Compound & Space group & Case & observed & Functional & Remark & Electron affinity χ [eV] \\
\hline
Sn$_2$HfS$_4$Se$_2$ & - & neutral point defect $\mathrm{Va_{Sn}}$ (next to 3 S and 3 Se) in a sheet, 27-atom cell & - & HSE06 hybrid DFT & doubtful & 5.28 \\
half-Heusler SnAuLu & - & (1 1 0) slab, 4.6 Å film & - & r2SCAN+D3(BJ) & - & 3.61 \\
Ga$_2$InAs$_3$ & Cmc2$_1$, No. 36 & (0 1 0) slab, 3.5 Å film & - & r2SCAN meta-GGA & - & 3.43 \\
thortveitite-type V$_2$Zn$_2$O$_7$ & - & (1 1 0) slab, 15.1 Å film & - & PW91 & - & 4.96 \\
alpha-quartz SiO2 & P3221 & (0001) surface, 7.4 Å film & SiO2 (amorphous): electron affinity = 0.9 eV (300 K, approximate) & HSE06@PBE & - & 4.42 \\
Cu2GaAlO4 & P-3m1 & (11-20) surface, 7.3 Å film & - & HSE06 hybrid DFT & - & 3.17 \\
Cd2SnO4 & Pbam & (010) surface, 5.0 Å film & - & DFT (PBEsol) & - & 4.80 \\
m-GaTe & - & sheet, 2 layers & - & PBE+D3 & - & 3.65 \\
rock-salt CaTe & Fm-3m & (110) surface, 6.7 Å film & CaTe (Fm-3m): electron affinity = 3.53 eV (temperature dependence of conductivity and thermionic emission) & DFT-LDA & - & 2.91 \\
HfO2 & P42/nmc & (100) surface, 8.9 Å film & HfO2 (phase not stated): electron affinity = 2.7 eV & HSE06@PBE & - & 1.37 \\
wolframite-type WMgO$_4$ & P2/c, No. 13 & (0 0 1) slab, 4.9 Å film & - & DFT (PBEsol) & - & 3.36 \\
InAlPSb & R3m & (11-20) surface, 8.5 Å film & - & r2SCAN meta-GGA & - & 3.92 \\